| compound | space group | system | method | volume [Å³/atom] | measured |
|---|---|---|---|---|---|
| C4H6N6O3 | C2/c | under biaxial strain of -2.4% in the (001) plane | r2SCAN+D3(BJ) | 9.3 | unstrained C4H6N6O3 (C2/c): volume = 9.76 Å³/atom (100 K, diffraction) |
| Co6GaAl5 | Cmmm | under biaxial strain of +0.5% in the (001) plane | DFT (PBEsol) | 11.3 | - |
| YFe | P6_3/mmc | - | PET-OMat-S (machine-learned potential) | 20.4 | - |
| ZrTa2Al4 | I4/mmm | - | DFT (PBEsol) | 17.3 | - |
| TaMoRuIr5 | Pmm2 | - | DFT (PBEsol) | 14.4 | - |
| Mg2TiAu2Ga2 | R-3m | - | PET-MAD-S 1.6 (machine-learned potential) | 17.8 | - |
| BaSr2Zn4 | Immm | - | DFT (r2SCAN) | 30.1 | - |
| C5H7F2N5 | Pnma | - | HSE06+D3 | 9.0 | - |
| MgCd4S4Te | R3m | +1.2% strain applied along the [0001] axis | MACE-MPA-0 (machine-learned potential) | 27.7 | - |
| GeIBr2 | C2/m | - | HSE06+D3 | 42.1 | - |
| Mg4Sn3GeAs8 | P1 | - | PET-OMat-S (machine-learned potential) | 27.9 | - |
| CoAuInSb | Pmn2_1 | - | DFT (PBEsol) | 19.3 | - |
| Cu5Zn4In | P4/mmm | - | DFT (r2SCAN) | 13.3 | - |
| PdTlSe | C2/m | - | DFT (r2SCAN) | 25.2 | - |
| Y2TaCo2 | Immm | under biaxial strain of -3% in the (001) plane | DFT (r2SCAN) | 18.6 | - |
| Pb2SSe | P4/mmm | - | DFT (LDA) | 25.8 | - |
| V3Pt | Pm-3m | - | DFT (PBEsol) | 13.6 | volume = 15.04 Å³/atom (diffraction) |
| C18H10Te4 | P-1 | external pressure of 4.5 GPa | r2SCAN+D3(BJ) | 10.7 | - |
| Pb3STeSe | C2/m | - | r2SCANh | 30.1 | - |
| Cu3IrIn8 | Pm-3m | external pressure of 4.5 GPa | HISS | 19.9 | - |
| Sn3Si2 | R-3m | external pressure of 0.5 GPa | PET-MAD-S 1.6 (machine-learned potential) | 28.5 | - |
| Sr3MoO6 | P21/c | at 2 GPa | DFT (r2SCAN) | 14.5 | - |
| PdPt2Sb2 | R-3m | +1% strain applied along the [11-20] axis | DFT (PBEsol) | 19.5 | - |
| In2S3 | Cc | -1.5% strain applied along the [010] axis | hybrid DFT (HSE06) | 26.7 | unstrained In2S3 (R-3c): volume = 21.83 Å³/atom (diffraction) |
| Sc7Ge2Te2 | Imm2 | -0.75% strain applied along the [001] axis | DFT (PBEsol) | 21.6 | - |
| SrIn2S4 | I422 | - | DFT (PBEsol) | 25.2 | SrIn2S4 (Fddd): volume = 25.66 Å³/atom (diffraction) |
| URe2 | P6_3/mmc | +3% strain applied along the [0001] axis | DFT (PBEsol) | 17.7 | unstrained URe2 (P63/mmc): volume = 18.24 Å³/atom (diffraction) |
| MnNiSi4 | P4/mmm | - | PET-OMat-S (machine-learned potential) | 13.0 | - |
| MgCd5ZnTe7 | R3m | -1% strain applied along the [11-20] axis | DFT (PBEsol) | 33.1 | - |
| C22H17N | C2 | external pressure of 1 GPa | PET-OMAD-S+D3(BJ) (machine-learned potential) | 8.4 | C22H17N (C2) at ambient pressure: volume = 9.67 Å³/atom (133 K, diffraction) |
| Ga4S4SeTe | C2/m | external pressure of 6 GPa | DFT (PBEsol) | 17.7 | - |
| MoIrCu4 | F-43m | - | DFT (PBEsol) | 12.2 | - |